DFT results

Crystal; Space group; Case; measured; Functional; Remark; Result
Au₂CrO₂; No. 164; +1% biaxial strain in the (0001) plane; -; HSE; doubtful; density of electronic states g(E) within roughly 0.2 eV on either side of the Fermi level 0.238 states/eV per atom
Gd2MnNi2; Immm; -; -; GGA-PBEsol; -; lowest zone-center optical phonon frequency (negative if imaginary) 104.5 1/cm
WTi₅N₃; No. 156; -; -; GGA-PBEsol; -; volume 12 Å³ per atom
GaIn₃As₄; No. 10; -; -; r²SCAN; -; "density 6.652 g/cc; mean NN distance 2.759 Å; cell parameter a 6.700 Å; unit-cell edge length b 3.905 Å; lattice parameter c 6.811 Å; β angle of the conventional unit cell 90.25 degrees"
Mg2CdZnO4; P-4m2; -; -; HSE; -; calculated E_gap 2.9 eV
wolframite InTaO4; P2/c; +6.75% shear strain between [100] and [010]; -; r²SCAN; -; calculated E_gap 4.3 eV
SrLaAg₂Ga₂; No. 164; -; -; HSE; doubtful: it relaxed to a cell whose proportions differ from the given one's by over 8%; density of electronic states g(E) within roughly 0.2 eV on either side of the Fermi level 0.676 states/eV per atom
NbVO₅; No. 31; +2.4% biaxial strain in the (001) plane; -; PET-MAD-S 1.6 (machine-learned potential); -; "total energy per atom referenced to zero strain 6.252 meV atom⁻¹; ⟨σ∥⟩ (tension positive) 3.050 GPa"
CuCdAlS₃; No. 8; +2% biaxial strain in the (001) plane, other dimensions held; -; optB88-vdW; -; "total energy per atom referenced to zero strain 7.681 meV atom⁻¹; ⟨σ∥⟩ (tension positive) 2.752 GPa"
AgB; No. 164; on the lattice of PtB; -; GGA-PBEsol; -; "density of electronic states g(E) within roughly 0.2 eV on either side of the Fermi level 0.393 states/eV per atom; mean Fermi speed 6.793 10⁵ m/s; direction-averaged Drude plasma frequency 7.231 eV; ab-plane unscreened plasma frequency 7.295 eV; Drude plasma frequency for light polarized along c 7.101 eV; orientationally averaged ρλ figure of merit 7.822 10⁻¹⁶ Ω m²"
In₃GaSb₂As₆; No. 156; -; -; r²SCAN; without LO-TO splitting; highest Γ-point phonon frequency 230 1/cm
KAuSe2; P4/mbm; -; highest zone-centre phonon = 231 cm⁻¹ (far-infrared absorption); HISS; without LO-TO splitting; highest Γ-point phonon frequency 244 1/cm
CaB₂S₄; No. 66; -; -; r²SCAN+D3(BJ)-ATM; -; volume 18 Å³ per atom
In3SbS3; Cm; -; -; PET-OMAD-S (machine-learned potential); without LO-TO splitting; highest Γ-point phonon frequency 334 1/cm
Fe₃CoPd₂; No. 123; on the lattice of Fe3CoNi2; -; GGA-PBEsol; -; lowest zone-center optical phonon frequency (negative if imaginary) 108.7 1/cm
ZnRhF₆; No. 148; +2.4% biaxial strain in the (0001) plane; -; GGA-PBEsol; -; calculated E_gap 0.0 eV
Hf₂RuCu; No. 225; -0.8% uniaxial strain along [110]; -; r²SCAN+SOC; -; "density of electronic states g(E) within roughly 0.2 eV on either side of the Fermi level 0.651 states/eV per atom; mean Fermi speed 3.673 10⁵ m/s; total energy per atom referenced to zero strain 0.484 meV atom⁻¹; tension-positive uniaxial stress -1.200 GPa"
CuAg₇S₄; No. 8; -; -; HSE06+D3(BJ); -; density of electronic states g(E) within roughly 0.4 eV on either side of the Fermi level 0.028 states/eV per atom
VNi₂Zn; No. 123; -; -; GGA-PBEsol; without LO-TO splitting; highest Γ-point phonon frequency 304 1/cm
MgSe (magnesium selenide); No. 160; -; "MgSe (phase not stated): refractive index = 2.42 (at 589 nm); MgSe (rock-salt, Fm-3m): electronic permittivity = 5.95"; r²SCAN; -; "lowest zone-center optical phonon frequency (negative if imaginary) 52.81 1/cm; mean high-frequency relative permittivity 4.237; directionally averaged long-wavelength refractive index 2.058; ne − no 0.015"
NiAg; R-3m; -; -; GGA-PBEsol; without LO-TO splitting; highest Γ-point phonon frequency 273 1/cm
Sr₃Cu₂Mg₂P₄; No. 164; -; -; OFR2; -; volume 21 Å³ per atom
HgAlTeI; No. 156; -; -; BEEF-vdW; -; calculated E_gap 1.7 eV
C₂ZnN₂S₂; No. 14; -; -; HSE06+D3(BJ); without LO-TO splitting; highest Γ-point phonon frequency 2227 1/cm
CaGa₂SiP₃N; No. 8; -; -; OFR2; -; conduction-band effective mass 0.18 m_e
Ca₃GaO; No. 221; -; -; TM; -; density of electronic states g(E) within roughly 0.2 eV on either side of the Fermi level 0.694 states/eV per atom
In₈P₇As; No. 216; -; -; r²SCAN+D4; -; heat of formation -0.4 eV atom⁻¹
Sc2PbSnO6; R-3; -; -; GGA-PBEsol; doubtful; "κl,avg (300 K) 3.150 W/(m·K); c-axis κ_lat at 300 K 2.399 W/(m·K); mean phonon thermal conductivity κph at 300 K, excluding phonon-isotope scattering 3.155 W/(m·K)"
La₂YNi₂; No. 65; -; -; r²SCAN; without LO-TO splitting; highest Γ-point phonon frequency 145 1/cm
AlB2-type magnesium diboride; -; -; volume = 9.68 Å³/atom (diffraction); MACE-MPA-0 (machine-learned potential); -; volume 9 Å³ per atom
BaSrScNbO₆; No. 8; -0.5% biaxial strain in the (001) plane; -; r²SCAN; -; "d_max from Sr to its first coordination shell 3.155 Å; strain along the (001) plane normal 0.345 %"
YVO4; I41/amd; -; refractive index = 2.1 (tetragonal, single crystal, average index), size of the birefringence = 0.23 (tetragonal, single crystal, at 589 nm); GGA-PBEsol; -; "lowest zone-center optical phonon frequency (negative if imaginary) 88.92 1/cm; mean high-frequency relative permittivity 4.302; directionally averaged long-wavelength refractive index 2.074; ne − no 0.209"